{"compound": "CdGaAsS", "space_group": "R3m", "system": "biaxially strained by +1% in the (0001) plane", "method": "evGW0@PBEsol", "theoretical band gap [eV]": 1.36}
{"compound": "Lu7InO12", "space_group": "Pm", "method": "r2SCAN+rVV10", "ΔHf [eV atom⁻¹]": -3.56}
{"compound": "C40 chromium disilicide", "system": "biaxially strained by -0.5% in the (0001) plane", "lab value": "unstrained CrSi2 (C40, P6222): band gap = 0.35 eV (thermal gap, resistivity and Hall effect)", "method": "PBEsol", "theoretical band gap [eV]": 0.35}
{"compound": "Mg3SrO4", "space_group": "Cmmm", "method": "DD-RSH-CAM", "theoretical band gap [eV]": 6.36}
{"compound": "cadmium silicon phosphide", "space_group": "I-42d", "system": "biaxially strained by +2% in the (100) plane", "method": "SevenNet-l3i5 (machine-learned potential)", "energy relative to the unstrained structure [meV atom⁻¹]": 4.403, "half-trace of the in-plane stress tensor (compression negative) [GPa]": 1.599}
{"compound": "In4Co4BiSb3", "space_group": "P-43m", "system": "+2% [110] uniaxial strain", "method": "r2SCAN+SOC", "cell volume per atom [Å³/atom]": 19.9}
{"compound": "Sc2HfInC", "space_group": "P4/mmm", "method": "HISS+SOC", "cell volume per atom [Å³/atom]": 18.3}
{"compound": "zinc telluride", "space_group": "P3m1", "lab value": "ZnTe (F-43m): volume = 28.22 Å³/atom (diffraction)", "method": "PBEsol", "cell volume per atom [Å³/atom]": 27.9}
{"compound": "Li2CdSiS3Te", "space_group": "Cm", "method": "PET-MAD-S 1.6 (machine-learned potential)", "bulk modulus [GPa]": 40}
{"compound": "fluorite-type magnesium hydride", "method": "PBEsol", "lowest zone-center optical phonon frequency (negative if imaginary) [1/cm]": 716.6}
{"compound": "CaBiBS4", "space_group": "C2/m", "method": "PET-OMAD-S (machine-learned potential)", "ΔHf [eV atom⁻¹]": -0.88}
{"compound": "LaPt2Al3", "space_group": "P6/mmm", "method": "r²SCAN", "intrinsic resistivity at 300 K [uOhm cm]": 24.3}
{"compound": "Fr2Ga2P2O", "space_group": "C2/m", "method": "PBEsol", "transverse sound velocity vt of the polycrystalline aggregate [km s⁻¹]": 1.875, "Debye temperature ΘD from the average sound velocity [K]": 210.9}
{"compound": "InGaNBi", "space_group": "Pm", "method": "HSE06", "theoretical band gap [eV]": 0.00}
{"compound": "TiMo2Al", "space_group": "F-43m", "method": "HSE06", "remark": "doubtful: it includes the strain energy of another functional's geometry", "ΔHf [eV atom⁻¹]": -0.21}
{"compound": "MgPt3O8", "space_group": "R-3m", "method": "r2SCAN+D3(BJ)", "cell volume per atom [Å³/atom]": 11.7}
{"compound": "ScBi3Se4Cl4", "space_group": "Cm", "method": "r2SCAN+D3(BJ)", "average distance from Bi to its 6 nearest neighbors [Å]": 2.882, "average distance from Sc to its 6 nearest neighbors [Å]": 2.652}
{"compound": "Cd2BeZnS3Se", "space_group": "Pm", "method": "PBEsol", "orientationally averaged effective hole mass (harmonic average) [m0]": 0.355, "G_VRH [GPa]": 26.09, "Young's modulus E in the Hill approximation [GPa]": 69.43, "ω_max(Γ) of the simulation cell [1/cm]": 494.6, "ΔE_mix vs. Amm2 Cd2Zn2S3Se and Amm2 Cd2Be2S3Se [meV atom⁻¹]": 11.90, "isotropic Poisson ratio (VRH)": 0.331}
{"compound": "Cu2HgGeTe2SSe", "space_group": "Cm", "system": "-2.4% [001] uniaxial strain", "method": "r²SCAN", "remark": "without LO-TO splitting", "ω_max(Γ) [1/cm]": 328}
{"compound": "ordered Ta0.5Nb0.5Mo4", "space_group": "Cmmm", "system": "biaxially strained by +2% in the (001) plane", "method": "MACE-MPA-0 (machine-learned potential)", "energy relative to the unstrained structure [meV atom⁻¹]": 15.57, "half-trace of the in-plane stress tensor (compression negative) [GPa]": 7.459}
{"compound": "ordered Mg0.5Zn0.5S0.5Se0.5", "space_group": "Pmm2", "method": "PET-OMat-S (machine-learned potential)", "Tr(κL)/3 at room temperature [W/m-K]": 13.02, "κl,avg (300 K, no isotope scattering) [W/m-K]": 13.69}
{"compound": "LaTaSi", "space_group": "P4/nmm", "method": "PBEsol", "lowest zone-center optical phonon frequency (negative if imaginary) [1/cm]": 86.99, "ρph(300 K) in the ab plane [uOhm cm]": 30.86, "phonon contribution to the c-axis resistivity at room temperature [uOhm cm]": 69.16, "electron-phonon coupling strength λ": 0.285, "mean free path of electrons at room temperature [nm]": 6.731}
{"compound": "BaCu3", "space_group": "R-3m", "method": "vdW-DF-cx", "ΔHf [eV atom⁻¹]": -0.03}
{"compound": "ordered Na0.5Li0.5InTe2", "space_group": "I-4", "method": "PBEsol", "me* [m0]": 0.20}